| Formula | Symmetry | System | Theory | Remark | Result | measured |
|---|---|---|---|---|---|---|
| orthorhombic CaMgAgAuGa | C222₁ | - | GGA-PBEsol | - | volume per atom 20.9 Å³/atom | - |
| MgTi2Pd3 | P4/mmm | - | r²SCAN | - | lowest optical phonon frequency at Γ (imaginary shown as negative) 76.91 1/cm | - |
| tetragonal LaLuP₂ | P4/mmm | - | HSE12s | without LO-TO splitting | highest-frequency Γ mode without LO–TO splitting 294 1/cm | - |
| tetragonal TiPtNiZn | I4̄m2 | -1.5% uniaxial strain along [100] | WC | - | calculated band-gap energy 0.00 eV | - |
| MgPtAgIn | F-43m | - | HSE | without LO-TO splitting | highest-frequency Γ mode without LO–TO splitting 233 1/cm | - |
| orthorhombic YMg₅Pd₃Zn₃ | Imm2 | - | PET-OMat-S (machine-learned potential) | without LO-TO splitting | highest-frequency Γ mode without LO–TO splitting 260 1/cm | - |
| tetragonal diplatinum silicide | - | +2% uniaxial strain along [001] | r²SCAN+SOC | - | volume per atom 15.5 Å³/atom | unstrained Pt2Si (I4/mmm): volume = 15.49 Å³/atom (diffraction) |
| LuPd2Sn | Fm-3m | - | r²SCAN+SOC | - | ΔE_f -0.90 eV/atom | - |
| monoclinic diarsenic triselenide | C2/m | -0.5% uniaxial strain along [010] | MACE-MPA-0+D3(BJ) (machine-learned potential) | - | lowest optical phonon frequency at Γ (imaginary shown as negative) 45.07 1/cm | - |
| orthorhombic Y₃TaSe₇ | Cmcm | - | MACE-MPA-0 (machine-learned potential) | - | lowest optical phonon frequency at Γ (imaginary shown as negative) -59.52 1/cm | - |
| trigonal ordered SnS₀.₂₅Se₁.₇₅ | P3m1 | - | rVV10 | - | ΔE_f -0.32 eV/atom | - |
| monoclinic Zr₃WSSe₇ | Pm | - | r²SCAN+rVV10 | - | calculated band-gap energy 0.00 eV | - |